crystal & space group & case & lab value & theory & remark & result \\
\hline
MnCr$_{2}$O$_{4}$ & F$\bar{4}$3m, cubic & - & - & DFT (LDA) & - & maximum local spin moment 4.256 μB \\
Zr$_{3}$V$_{2}$Ge$_{3}$ & P6$_{3}$/mcm, hexagonal & - & - & DFT-PBE & - & maximum local spin moment 0.000 μB \\
Sr$_{3}$VCrO$_{6}$ & C2/c, monoclinic & - & - & PBE+U & - & maximum local spin moment 2.870 μB \\
CsVBr$_{3}$ & P6$_{3}$/mmc, hexagonal & (10$\bar{1}$0)-plane biaxial strain: +3% & unstrained CsVBr3 (P63/mmc): ordered moment 1.87 μB (for V, at a low temperature, by neutron scattering) & RPBE & not the ground state & maximum local spin moment 2.507 μB \\
CsMnAlF$_{6}$ & Imma, orthorhombic & - & - & DFT-r2SCAN & - & maximum local spin moment 4.630 μB \\
Cs$_{2}$LiMn$_{3}$F$_{12}$ & R$\bar{3}$m, rhombohedral & - & - & PBE+U & - & maximum local spin moment 3.830 μB \\
Sr2VTaO6 & I4/m & - & - & DFT-r2SCAN & - & maximum local spin moment 1.770 μB \\
CaVSi$_{2}$O$_{7}$ & Cmcm, orthorhombic & - & - & PBE+U & - & maximum local spin moment 1.060 μB \\
MnAl$_{2}$Te$_{4}$ & I$\bar{4}$2m, tetragonal & +1.8% [001]/[100] shear strain & - & HSEsol & - & maximum local spin moment 4.431 μB \\
BaPbCrNbO$_{6}$ & F$\bar{4}$3m, cubic & - & - & DFT-r2SCAN & - & maximum local spin moment 2.749 μB \\
KCrS2 & R-3m & spins ferromagnetic & KCrS2 (R-3m): ordered moment 3.04 μB (for Cr, powder neutron diffraction) & WC & - & maximum local spin moment 3.126 μB \\
calcite-type NiCO$_{3}$ & - & +1.5% [11$\bar{2}$0]/[1$\bar{1}$00] shear strain & NiCO3 (R-3c): ordered moment 1.9 μB (for Ni, at 4.5 K, by neutron diffraction, on a powder) & DFT-PBEsol & - & maximum local spin moment 1.509 μB; strain energy 0.625 meV per atom; shear component of the stress tensor 1.510 GPa \\